compound & symmetry & case & method & remark & volume per atom [Å³ per atom] & experiment \\
\hline
Fe$_{9}$Mo$_{3}$Co$_{2}$ & Amm2 & under an applied pressure of 10 GPa & r2SCAN & doubtful & 11.9 & - \\
Te$_{2}$Se & R3m & under an applied pressure of 0.5 GPa & LDA & - & 28.1 & - \\
Cd$_{4}$MnPd$_{5}$ & P4/mmm & antiferromagnetic order between adjacent (001) planes & HSE06 & - & 16.8 & - \\
KInP2S7 & C2 & at 1 GPa & r2SCAN & - & 24.4 & KInP2S7 (C2) at ambient pressure: volume 24.74 Å³/atom (diffraction) \\
Ti$_{12}$CO$_{3}$N$_{2}$ & Cmm2 & under an applied pressure of 7.5 GPa & HSE06 & - & 11.8 & - \\
TiNi$_{4}$Pt & F$\bar{4}$3m & under an applied pressure of 10 GPa & WC & - & 11.4 & - \\
tetragonal Ag4CuAuNb2Te8 & No. 119 & - & r2SCAN & - & 31.5 & - \\
Sc$_{2}$TiO & P6$_{3}$/mmc & +2% biaxial strain parallel to (0001) & r2SCAN & - & 16.6 & - \\
W2Hf2C3 & C2/m & - & PBEsol & - & 12.5 & - \\
BaIn4Bi2 & C2/m & - & PET-OMAD-S (machine-learned potential) & doubtful: it relaxed to a cell whose proportions differ from the given one's by over 8% & 30.4 & - \\
La$_{2}$Y$_{3}$PdPt & P$\bar{1}$ & - & PBEsol & - & 27.0 & - \\
AlB2 & P6/mmm & +3% uniaxial strain along [11-20] & PBEsol & - & 8.7 & - \\
KNbO3 & Amm2 & - & PET-OMAD-S+D3(BJ) (machine-learned potential) & - & 12.6 & volume 12.94 Å³/atom (diffraction) \\
MgSb4O8 & P-1 & - & MACE-MPA-0 (machine-learned potential) & - & 15.0 & - \\
C$_{2}$H$_{3}$N & P2$_{1}$/c & under an applied pressure of 3 GPa & rVV10 & - & 8.4 & C2H3N (P21/c) at ambient pressure: volume 11.06 Å³/atom (201 K, diffraction) \\
HfZrPt$_{12}$In$_{2}$ & I4/mmm & +3% biaxial strain parallel to (110) & PBEsol & - & 16.3 & - \\
Cd$_{2}$Pb$_{3}$SnS$_{6}$ & P3m1 & - & MS1 & - & 24.2 & - \\
chalcopyrite ZnSiAs$_{2}$ & I$\bar{4}$2d & +1.2% uniaxial strain parallel to [001] & r2SCAN & - & 21.6 & - \\
UV$_{2}$ & Fd$\bar{3}$m & +1.5% uniaxial strain parallel to [001] & N12 & - & 15.9 & - \\
beta-cristobalite SiO2 & I-42d & - & r2SCAN & - & 14.9 & SiO2 (P3221): volume 12.56 Å³/atom (diffraction) \\
ZrTaW$_{2}$C$_{4}$ & C2/m & under an applied pressure of 1.5 GPa & PBEsol & - & 10.9 & - \\
H$_{8}$N$_{2}$ClF & F$\bar{4}$3m & - & BEEF-vdW & - & 8.5 & - \\
CaCr2In4 & I4/mmm & - & PET-OMat-S (machine-learned potential) & not the ground state & 20.8 & - \\
Mg4Sn2S3Se3 & Cm & - & MACE-MPA-0 (machine-learned potential) & - & 22.2 & - \\
CrTi$_{2}$NbN$_{4}$ & R3m & - & MACE-MPA-0 (machine-learned potential) & - & 9.6 & - \\
Pt$_{3}$AgGa$_{2}$ & P4/mmm & - & PBEsol & - & 14.9 & - \\
MoRhCo & P2$_{1}$/m & - & PBEsol & - & 12.9 & - \\
LaInS$_{2}$ & R$\bar{3}$m & -3% biaxial strain parallel to (0001) & r2SCAN & - & 28.0 & - \\
MgGaSbS & R3m & - & HSE06 & - & 26.2 & - \\
Ru$_{5}$CoNi$_{2}$ & I4/mmm & - & PET-OMat-S (machine-learned potential) & - & 12.8 & - \\
In4GaAlN3As3 & Cm & at 10 GPa & PBEsol & - & 17.6 & - \\
K$_{3}$Na$_{2}$AuO$_{2}$Te & P$\bar{4}$m2 & +2% biaxial strain parallel to (001) & r2SCAN+D4 & - & 27.4 & - \\